DFT results

Compound; Symmetry; Case; experimental value; Functional; Remark; Result
MoCsTeO6; P312; (11-20) surface plane, d_slab = 10.7 Å; -; DFT-PBEsol; -; surface energy 0.00 J/m²
Ti3Zn2Ga; Cmmm; (100) surface, 7.9 Å film; -; HSE12s+SOC; -; work function 4.08 eV
Al4Cu2Ni3Pt; P3m1; -; -; DFT-HSE06; doubtful: it includes the strain energy of another functional's geometry; formation energy -0.47 eV per atom
CuLa4Mg; P4/mmm; (110) surface plane, d_slab = 10.4 Å; -; EV93; -; calculated band gap 0.00 eV
SrRh2SiGe; Cmme; Al substituting for Si, 1 in 6; -; DFT-r2SCAN; -; "lattice constant a 6.051 Å; lattice constant b 6.063 Å; lattice constant c 9.924 Å; mean distance from the doped site to its 5 nearest neighbours 2.532 Å; change in volume per atom 0.856 %"
Nb4SiBi2; -; (100)-oriented film, around 10 Å in thickness, indices relative to the ordered structure's axes, outermost Nb exchanged for V; -; HSE03; -; "density of states within about 0.2 eV of the Fermi level 0.420 states/eV per atom; spin polarisation near the Fermi level -30.86 %; largest spin moment on one atom 1.696 μB"
MoTe2 (molybdenum ditelluride); P63mc; 2D form, 1L; bulk MoTe2 (P63/mmc): smallest direct gap = 1.06 eV (spectroscopic ellipsometry); HISS; -; calculated smallest direct gap 1.547 eV
β-BeH2O2; -; Au_Be, 1/8 substitution; -; DFT-r2SCAN; -; substitution energy 8.38 eV
Nb6CN2; P-31m; -; -; DFT-PBEsol; -; volume 13.4 Å³ per atom
ZnHg2Cd2Se2S3; Cm; -; -; PBEsol+D3; doubtful: the gap is so narrow that the bands may be inverted; hole mass (harmonic mean over directions) 0.086 m_e
Rh6PtGa; C2/m; neutral Ga vacancy, 32-atom cell; -; r2SCAN+D3(BJ)-ATM; -; density of states within about 0.4 eV of the Fermi level 1.181 states/eV per atom
PtCu; Pmc21; (110) surface, 4.5 Å film; -; DFT-PBEsol; -; work function 5.43 eV
Cs2Sb; Pnma; (110) surface, 8.8 Å film; -; r2SCAN+D3(BJ)-ATM; -; ionization energy 1.41 eV
h-boron nitride; P63/mmc; -; band gap = 6.4 eV (hexagonal, approximate); DFT-HSE06; -; "calculated widest gap near the Fermi level 5.521 eV; calculated gap between filled and empty levels 5.521 eV"
Ge4Si3C3; Cm; V_Ge× (next to 1 C), 30-atom simulation cell; -; MS-PBEl; doubtful: the moment doesn't fit the electron count, so bands are partly filled on this k-mesh; "net spin moment of the cell 0.667 μB; largest spin moment on one atom 0.272 μB"
Ga2HgS2Se2; C2; In_Hg, 1/5 substitution; -; DFT-PBEsol; -; "calculated widest gap near the Fermi level 1.114 eV; calculated gap between filled and empty levels 0.000 eV"